Computed values

## O3-NaRhO₂ in R3̄m
r2SCAN meta-GGA results
atomic volume: 11 A^3/atom
measured: volume = 10.75 Å³/atom (diffraction)

## SiS in C2/m
HSE06 hybrid DFT results
computed Eg: 0.9 eV

## CsHgInF₆ in P312
PET-MAD-S 1.6 (machine-learned potential) results
bulk modulus K: 27 GPa

## AgCuCdSiSe₄ in I4̄
PET-OMat-S (machine-learned potential) results
atomic volume: 25 A^3/atom

## LaAu₂Cd₂ in I4/mmm, at the lattice parameters of LaAu₂Zn₂
HSE06 hybrid DFT results
elastic stiffness constant C33: 204.1 GPa
elastic stiffness constant C44: 33.16 GPa
Poisson's ratio (Voigt–Reuss–Hill average): 0.419

## Ta₂MnPd₉ in P4/mmm
DFT (PBEsol) results
atomic volume: 15 A^3/atom

## Ir₈Cu in I4/mmm
PET-OMat-S (machine-learned potential) results
ΔHf: 0.1 eV per atom

## Sc₃Fe₂Co₆Ni in R3̄m
PET-OMat-S (machine-learned potential) results
remark: without LO-TO splitting
highest phonon wavenumber at q = 0 (without LO–TO splitting): 322 cm-1

## TaNbRe4Mo2 in P-4m2
r2SCAN meta-GGA results
ρ_calc: 16.05 g/cm^3
⟨dNN⟩: 2.727 angstrom
unit-cell parameter a: 4.458 angstrom
c: 6.304 angstrom
⟨dNN⟩ (Re site, 8-fold coordination): 2.730 angstrom

## Y₂Ni₈SiGe in Immm
PET-OMat-S (machine-learned potential) results
ΔHf: -0.6 eV per atom

## V₈CrW in C2/m
DFT (PBEsol) results
bulk modulus K: 216 GPa

## Ag₂CdSnSTe₃ in P1
MS-B86bl results
computed Eg: 0.3 eV

## C₆H₂F₄O₂ in P2₁/c, biaxially strained by +3% in the (010) plane
r2SCAN+D3(BJ) results
remark: doubtful
reciprocal of the direction-averaged inverse hole effective mass: 8.179 m_e

## Ba₄SrPbN₂Bi₂ in Cmmm
SevenNet-0 (machine-learned potential) results
ΔHf: -0.7 eV per atom

## MnFe₃In₄ in P4/mmm
optPBE-vdW results
density of states within about 0.2 eV of the Fermi energy: 1.006 states/eV per atom
degree of spin polarisation around EF: -61.18 %
maximum site-projected spin moment: 3.166 μB

## BaCuTeF in P4/nmm
DFT-LDA results
atomic volume: 21 A^3/atom

## Ba₃SnO₄ in Amm2
DFT (PBEsol) results
reciprocal of the direction-averaged inverse hole effective mass: 0.661 m_e
median optical excitation energy: 6.257 eV

## Na2MnSnO4 in P2/m, no spin
r2SCAN meta-GGA results
unit-cell parameter a: 5.405 angstrom
length of lattice vector b: 3.066 angstrom
c: 5.608 angstrom
ρ_calc: 5.333 g/cm^3
⟨dNN⟩: 2.156 angstrom

## La₂Cu₄P₃ in I4̄m2
optB86b-vdW results
density of states within about 0.2 eV of the Fermi energy: 0.530 states/eV per atom

## Hf4NiSb in P4/mcc
HSE06 hybrid DFT results
computed Eg: 0.0 eV

## CuGa2Te4 in P-42m
r2SCAN meta-GGA results
transverse elastic wave velocity in the polycrystal: 1.721 km/s
elastic Debye temperature θD: 185.3 K

## V2Cu in Fmmm
MACE-MPA-0 (machine-learned potential) results
remark: without LO-TO splitting
highest phonon wavenumber at q = 0 (without LO–TO splitting): 217 cm-1

## TaPCl in Cm, biaxially strained by +1% in the (001) plane
r2SCAN meta-GGA results
density of states within about 0.2 eV of the Fermi energy: 0.254 states/eV per atom

## Ni5Cu3In4 in P3m1, at 8 GPa
DFT (PBEsol) results
computed Eg: 0.0 eV